formula	symmetry	case	method	remark	result	lab value
CuNiRhHf	Pmmm	-	LDA (VWN)	-	calculated electronic band gap 0.00 eV	-
NbTaAu2Ag4S8	P-4m2	under biaxial strain of -3% in the (001) plane, other dimensions fixed	DFT-HSE06	-	calculated electronic band gap 2.22 eV	-
Zn3S2Se	R3m	+1.5% biaxial strain in the (0001) plane	DSH	-	calculated minimum vertical band gap 3.259 eV	-
Pb4SSe2Te	P2/m	(001) plane strained biaxially by +0.8%	PET-OMat-S (machine-learned potential)	without LO-TO splitting	maximum zone-center phonon frequency (no LO-TO splitting) 154 cm^-1	-
SnIrHfLi	F-43m	-	DFT-PBEsol	-	elastic stiffness c44 111.8 GPa; Hill-averaged Poisson ratio 0.279; longitudinal wave speed c_L in a polycrystal 4.601 km s⁻¹; polycrystalline transverse sound velocity 2.548 km s⁻¹; Debye temperature from elastic constants 333.1 K	-
ZnCdMg2O4	R-3m	-	N12	-	wavenumber of the lowest-lying optical phonon at the Brillouin zone centre (negative if imaginary) 97.09 cm^-1; average high-frequency dielectric constant 4.143; long-wavelength refractive index n_∞ averaged over polarisation directions 2.035	-
Sn3Cu2	P-3m1	-	PET-OMAD-S (machine-learned potential)	-	formation energy from the elements 0.07 eV/atom	-
Al4Co	I4/mmm	-	optB88-vdW	-	D(E) averaged from about 0.2 eV below to about 0.2 eV above E_F 0.422 states/eV per atom	-
MgCdZn2S4	R3m	-3.6% uniaxial strain along [11-20]	DFT-PBEsol	-	calculated electronic band gap 1.47 eV	-
SnAuSr	P4/nmm	-	DFT-PBEsol	-	wavenumber of the lowest-lying optical phonon at the Brillouin zone centre (negative if imaginary) 24.78 cm^-1	-
Y2AlN3	Immm	+0.8% biaxial strain in the (010) plane	DFT-r2SCAN	-	energy difference ΔE with respect to the unstrained lattice 1.984 meV per atom; mean biaxial stress (tension positive) 2.969 GPa	-
TiZr2Zn3	P4/mmm	-	DFT-HSE06	-	D(E) averaged from about 0.2 eV below to about 0.2 eV above E_F 0.220 states/eV per atom; Hill shear modulus 56.11 GPa; Young's modulus E in the Hill approximation 144.5 GPa; elastic stiffness c11 151.8 GPa; elastic stiffness c12 90.66 GPa; elastic stiffness c13 96.45 GPa	-
AlInBSb3	Pmn21	-	DFT-PBEsol	without LO-TO splitting	maximum zone-center phonon frequency (no LO-TO splitting) 522 cm^-1	-
RhW	Pmma	(010) plane strained biaxially by +1.2%	DFT-HSE06	-	wavenumber of the lowest-lying optical phonon at the Brillouin zone centre (negative if imaginary) 38.61 cm^-1	-
2H-WS2	P63/mmc	at 4 GPa	r²SCAN+rVV10	-	V/N 16.9 A^3/atom	WS2 (P63/mmc) at ambient pressure: volume = 17.68 Å³/atom (diffraction)
Pb2HgZnS4	P3m1	on the lattice of Cd2HgZnS4	DFT-HSE06	-	mean distance to the closest neighbouring atom 2.469 Å; avg. NN distance at the Pb site (4 neighbors) 2.680 Å	-
LaYTa2O8	P2	-	DFT-r2SCAN	-	formation energy from the elements -3.53 eV/atom	-
Cd2Zn2SSe3	Amm2	-	DFT-r2SCAN	without LO-TO splitting	maximum zone-center phonon frequency (no LO-TO splitting) 268 cm^-1	-
barium hafnium sulfide (BaHfS3)	C2/m	-	HSEsol	-	calculated minimum vertical band gap 1.169 eV	-
VTiGe	I4/mmm	ε = +1% along [100], all other strain components zero	DFT-r2SCAN	without LO-TO splitting	maximum zone-center phonon frequency (no LO-TO splitting) 316 cm^-1	-
Al5Hf3B	R32	-	OFR2	doubtful: the cell and its end members may not have kept one structure	energy relative to the composition-weighted average of HfB2 and HfAl2 in their P6/mmm forms 246.6 meV per atom	-
Li2SrPbAs2	P-3m1	-	DFT-PBEsol	-	bulk elastic modulus 46 GPa	-
SnAlNaTeSe3	P1	-	optB86b-vdW	-	calculated minimum vertical band gap 1.776 eV	-
Au6Rb2Se3S	Cm	-	optPBE-vdW	-	formation energy from the elements -0.47 eV/atom	-
ZnCa	Pm-3m	-	DFT-r2SCAN	-	V/N 24.4 A^3/atom	-
BiCu2LaO2S2	P4mm	lattice parameters set to LaCu2BiO2Se2 values	DFT-HSE06	without LO-TO splitting	maximum zone-center phonon frequency (no LO-TO splitting) 449 cm^-1	-
rubidium cadmium trichloride (RbCdCl3)	P63/mmc	-	DFT-r2SCAN	-	ρ 3.465 g/cm³; mean distance to the closest neighbouring atom 2.828 Å; unit-cell edge length a 7.215 Å; unit-cell edge length c 6.467 Å; avg. NN distance at the Rb site (12 neighbors) 3.728 Å	-
Mo2Ge	P4/nmm	lattice parameters set to Ti2Ge values	r²SCAN+SOC	-	calculated electronic band gap 0.00 eV	-
SiGe5	P-4m2	-	PET-OMAD-S (machine-learned potential)	-	directionally averaged lattice thermal conductivity κ_L at room temperature 28.94 W m⁻¹ K⁻¹; in-plane (⊥ c) lattice thermal conductivity at room temperature 33.40 W m⁻¹ K⁻¹; κ_L along the c axis at room temperature 20.02 W m⁻¹ K⁻¹; average κ_L at room temperature (isotopically pure) 31.79 W m⁻¹ K⁻¹	-
Al2Ga2In3P7	R3m	-	DFT-r2SCAN	-	unit-cell edge length a 3.995 Å; unit-cell edge length c 68.77 Å; ρ 3.955 g/cm³; mean distance to the closest neighbouring atom 2.402 Å	-
V2BiTaO10	Amm2	-	evGW0@r²SCAN	-	calculated minimum vertical band gap 2.669 eV	-
SnZr4C2As	P-6m2	-	HSE03	-	calculated electronic band gap 0.00 eV	-